First-principles data

DFT (r2SCAN) gives the (501) surface of Mg2Al2O5 (Ima2) (remark: perhaps lowered by a distortion) a surface energy σ of 1.48 J/m2.

DFT (r2SCAN) gives α-Cr2O4Sr a V/N of 12.5 Å³ per atom. Experiment gives it a volume of 12.51 Å³/atom (diffraction).

DFT (LDA) gives GaMg3Rh3 (No. 65) a B_0 of 116 GPa.

DFT (r2SCAN) gives wurtz-stannite AgCd2GaS4 a magnetic moment per atom of 0.00 μB/atom.

DFT (r2SCAN) predicts that C5Nb5Ti (No. 8) has an enthalpy of formation of -0.77 eV per atom.

DFT (r2SCAN) predicts that a BHf5Sn3(0001) slab (No. 193) has a work function φ of 3.49 eV.

the study of a defect (r²SCAN+rVV10, along one configuration coordinate) predicts that Hg on Si's site in Ge4SiSe6 (Cc) has a defect emission linewidth (FWHM) at room temperature of 0.38 eV and a defect electron-phonon coupling strength (Huang-Rhys S) of 30.2.

DFT (r2SCAN) gives Mg2Si2Sm (No. 123) an elongation of the crystal's equilibrium form of 1.06, a Wulff shape flatness of 1, a weighted surface energy γ̄ (Wulff shape) of 1.01 J/m2, an E_f of a 5 nm nanoparticle of -0.304 eV per atom and a particle sphericity from the Wulff construction of 0.92.